Computed values

We ran DFT (PBEsol) on HfTi2Nb3 [Cmmm] and found that its net magnetic moment is 0.0 μB/atom.

When Th2NbN3 [#71] is calculated with r2SCAN meta-GGA, the volume is 16 Å³/atom.

We ran r2SCAN meta-GGA on the Ca3InTe4 (310) surface [#221] and found that its surface energy is 0.4 J/m2.

When tungsten dioxide [#194] (temperature: 300) is calculated with Boltzmann equation in r2SCAN+rVV10, the mean lattice thermal conductivity in r2SCAN with dispersion forces at 300 K is 179.0 W/(m K), the lattice thermal conductivity in its worst direction at 300 K by the Boltzmann equation in r2SCAN is 3.03 W/(m K), the ratio of the best direction's lattice thermal conductivity to the worst's at 300 K by the Boltzmann equation in r2SCAN is 88.06, the mean width of the phonons, as a share of their frequency, at 300 K by the Boltzmann equation in r2SCAN is 0.34 % and the share of the lattice thermal conductivity that is tunnelling between modes at 300 K by the Boltzmann equation in r2SCAN is 0.02 %.

When aluminum nitride [#136] is calculated with HSE06 hybrid DFT, the calculated least direct gap is 5.22 eV, the density is 3.15 g/cm³ and the energy above competing phases is 33 meV/atom. Measurements on AlN (F-43m) find a smallest direct gap of 5.93 eV (film, spectroscopic ellipsometry). Measurements on AlN (P63mc) find a density of 3.3 g/cm³ (ceramic, 99% purity).

We ran r2SCAN+rVV10 on LaY4Te6 [#63] and found that its bulk modulus is 54 GPa.

When lithium metavanadate [#60] is calculated with a fit to the RPA's screening (on r2SCAN's bands), the inverse range of the screening is 1.34 Å⁻¹.

When Zr4B6S [P-6m2] is calculated with phonons alone in r2SCAN, at 300 K, the mean free path of electrons at 300 K in r2SCAN is 30.7 nm.

We ran r2SCAN meta-GGA on the Rb2K4O (001) surface [#139] and found that its surface energy is 0.1 J/m2.

We ran Boltzmann equation in PET-MAD, on a structure that the potential relaxed and DFT didn't on Li2CaO2 [P-3m1] (temperature: 300) and found that its share of the lattice thermal conductivity that is tunnelling between modes at 300 K by the Boltzmann equation in a learned potential is 3.37 %, its share of the heat-carrying phonons' scattering that is by four-phonon collisions at 300 K by the Boltzmann equation in a learned potential is 6.7 %, its free path beyond which half of the heat is carried at 300 K by the Boltzmann equation in a learned potential is 26.3 nm, its lattice thermal conductivity along a at 300 K by the Boltzmann equation in a learned potential is 11.23 W/(m K), its lattice thermal conductivity along b at 300 K by the Boltzmann equation in a learned potential is 11.23 W/(m K) and its lattice thermal conductivity along c at 300 K by the Boltzmann equation in a learned potential is 10.04 W/(m K).

When Zr2BeGeTe [#187] (element: Ge) is calculated with r2SCAN+rVV10, harmonic, the root-mean-square displacement of Ge along one axis at 298 K by r2SCAN with dispersion forces is 0.065 Å.

We ran r2SCAN+U on GeVO4 [#109] and found that its formation energy is -2.2 eV/atom.

We ran strained cells' stresses (r2SCAN) on SnGeSe2 [#160] (temperature: 900, bands: hse06, carriers: electrons, doping: 19) and found that its longitudinal modulus, as AMSET was given it is 40 GPa.

When Fe2Zn [Cmcm] (start: PBEsol) is calculated with G0W0 from PBEsol, the lifetime of electrons at 2 eV by G0W0 from PBEsol is 3.0 fs, the inelastic mean free path of electrons at 2 eV by G0W0 from PBEsol is 1.2 nm, the lifetime of holes at 2 eV by G0W0 from PBEsol is 2.8 fs, the inelastic mean free path of holes at 2 eV by G0W0 from PBEsol is 0.5 nm, the inelastic mean free path of electrons at 5 eV by G0W0 from PBEsol is 1.1 nm and the ratio of majority to minority electrons' paths at 2 eV by G0W0 from PBEsol is 18.4.

We ran HSE06 hybrid DFT on Cs2PtTe8Se8 [#117] and found that its calculated band gap is 1.3 eV.

When LaYIn2Bi2Sb2 [#6] is calculated with r2SCAN+rVV10, the formation energy is -0.7 eV/atom.